At the r2SCAN+D4 level, Heusler Co2TiSn (Fm-3m) shows a lattice constant a of 6.040 Å. Measurements on it find a = 6.077 Å.
According to HSE06+D3, Yb (ytterbium) (Fm-3m) has a lattice constant a of 5.330 Å. Experimentally, it has a = 5.46 Å (fcc, 298 K).
According to PBE+D3, L12 FeNi3 (Pm-3m) has a lattice constant a of 3.506 Å. When it is measured, a = 3.55 Å (cP4).
At the LAK level, Cu2O(SO4) (C2/m) shows a lattice constant a of 9.424 Å, a lattice constant b of 6.381 Å, a lattice constant c of 7.678 Å and a cell angle β of 122.36 degrees. Measurements on it find a = 9.355, b = 6.312, c = 7.628 Å (monoclinic dolerophanite, C2/m setting, x-ray diffraction, on the paper's own axes).
At the vdW-DF2 level, hexagonal cadmium selenide shows a lattice constant a of 4.495 Å and a lattice constant c of 7.371 Å. In the lab, it shows a = 4.309, c = 7.034 Å (hexagonal).
According to r2SCAN+D4, lanthanum ruthenium phosphide (LaRu4P12) (Im-3) has a lattice constant a of 8.061 Å. In the lab, it shows a = 8.06 Å (powder).
According to MS2, trigonal tellurium (P3121) has a lattice constant a of 4.354 Å and a lattice constant c of 5.961 Å. When it is measured, a = 4.45, c = 5.91 Å (298 K).
According to DFT-PBEsol, B2 zirconium cobalt has a lattice constant a of 3.137 Å. Experiment gives ZrCo (Pm-3m) a = 3.196 Å (X-ray diffraction).
At the DFT (r2SCAN) level, CaC2 (calcium carbide) (I4/mmm) shows a lattice constant a of 3.886 Å and a lattice constant c of 6.398 Å. As measured, it has a = 3.88, c = 6.38 Å (C11).
At the PBE0 level, A15 IrNb3 shows a lattice constant a of 5.132 Å. Experiment gives it a = 5.135 Å (A15).
According to HSEsol, cadmium germanium phosphide chalcopyrite has a lattice constant a of 5.701 Å and a lattice constant c of 10.768 Å. In experiments on CdGeP2 (I-42d), a = 5.741, c = 10.775 Å.
At the PBE0 level, Ag2KS4Sb (I-42m) shows a lattice constant a of 6.814 Å and a lattice constant c of 8.989 Å. In experiments on it, a = 6.886, c = 8.438 Å (crystal structure determination).
At the r2SCAN+D3 level, NdAlGe (I41md) shows a lattice constant a of 4.241 Å and a lattice constant c of 14.613 Å. Measurements on NdAlGe (I41md) find a = 4.236, c = 14.657 Å (LaPtSi-type tetragonal, 300 K, powder XRD).
At the PBE0 level, Cr2GeC MAX phase (P63/mmc) shows a lattice constant a of 3.022 Å and a lattice constant c of 12.445 Å. Experiment gives it a = 2.961, c = 12.122 Å (Cr2AlC type).
At the DFT-PBEsol level, monoclinic HfO2 (P21/c) shows a lattice constant a of 5.097 Å, a lattice constant c of 5.267 Å and a cell angle β of 99.65 degrees. Measurements on it find a = 5.117, b = 5.175, c = 5.291 Å (on the paper's own axes).
According to optB86b-vdW, CdI2-type VCl2 (P-3m1) has a lattice constant a of 3.474 Å and a lattice constant c of 5.870 Å. In experiments on it, a = 3.6 Å.
According to DFT (r2SCAN), hexagonal close-packed lutetium has a lattice constant a of 3.487 Å and a lattice constant c of 5.628 Å. Measurements on it find a = 3.503, c = 5.551 Å (α, hcp).
At the revPBE level, MoI2 (molybdenum diiodide) (Cmce) (remark: it relaxed far from the starting structure) shows a lattice constant a of 19.430 Å, a lattice constant b of 13.185 Å and a lattice constant c of 13.185 Å. In the lab, it shows a = 15.803, b = 12.562, c = 12.562 Å (diffraction, on the paper's own axes).
According to LAK, zircon-type ytterbium orthovanadate has a lattice constant a of 7.067 Å and a lattice constant c of 6.294 Å. In experiments on it, a = 7.034, c = 6.243 Å (tetragonal).
According to rev-vdW-DF2, LiZnP (F-43m) has a lattice constant a of 5.722 Å. When it is measured, a = 5.76 Å (filled zincblende).
At the optB86b-vdW level, PbB4O7 (Pmn21) shows a lattice constant a of 10.874 Å, a lattice constant b of 4.470 Å and a lattice constant c of 4.263 Å. In experiments on it, a = 10.86, b = 4.463, c = 4.251 Å (293 K, diffraction, on the paper's own axes).
At the r2SCAN+rVV10 level, Na2Ti3O7 (P21/m) shows a lattice constant a of 8.510 Å, a lattice constant b of 3.778 Å, a lattice constant c of 9.102 Å and a cell angle β of 101.77 degrees.
According to r2SCAN0, B2 TiRu (Pm-3m) has a lattice constant a of 3.053 Å. When TiRu (Pm-3m) is measured, a = 3.06 Å.
According to BLYP, Co2Si (dicobalt silicide) (Pnma) has a lattice constant a of 5.050 Å, a lattice constant b of 3.746 Å and a lattice constant c of 7.094 Å. Experiment gives it a = 4.906, b = 3.729, c = 7.09 Å (powder, Guinier X-ray diffraction, on the paper's own axes).
According to BLYP, HfAu (P4/nmm) has a lattice constant a of 3.572 Å and a lattice constant c of 6.467 Å. Experimentally, it has a = 3.46 Å (TiCu type (B11)).
According to revPBE, bcc tantalum has a lattice constant a of 3.333 Å. In experiments on Ta (Im-3m), a = 3.3 Å (cubic).
According to vdW-DF-cx, GdAs (gadolinium arsenide) (Fm-3m) has a lattice constant a of 5.824 Å. Experiment gives it a = 5.854 Å.
At the optB88-vdW level, O6RbScSe2 (P63mc) shows a lattice constant a of 5.670 Å and a lattice constant c of 11.845 Å. As measured, O6RbScSe2 (P63mc) has a = 5.593, c = 12.233 Å (298 K, diffraction).
According to B3LYP, orthorhombic ZnGeN2 (Pna21) has a lattice constant a of 5.506 Å, a lattice constant b of 6.494 Å and a lattice constant c of 5.239 Å. In experiments on ZnGeN2 (Pna21), a = 6.44, b = 5.467, c = 5.191 Å (ordered orthorhombic, wurtzite-derived, Pna21 setting, x-ray diffraction, on the paper's own axes).
According to HSEsol, hexagonal Laves phase GdRu2 has a lattice constant a of 5.176 Å and a lattice constant c of 8.960 Å. Measurements on it find a = 5.276, c = 8.904 Å (MgZn2 type (C14)).
According to rev-vdW-DF2, La2O2Te (lanthanum oxytelluride) (I4/mmm) has a lattice constant a of 4.117 Å and a lattice constant c of 13.017 Å. Experiment gives it a = 4.119, c = 13.085 Å (powder X-ray diffraction).
At the r2SCANh level, tetragonal lanthanum oxychloride (P4/nmm) shows a lattice constant a of 4.115 Å and a lattice constant c of 6.937 Å. Experimentally, it has a = 4.119, c = 6.883 Å.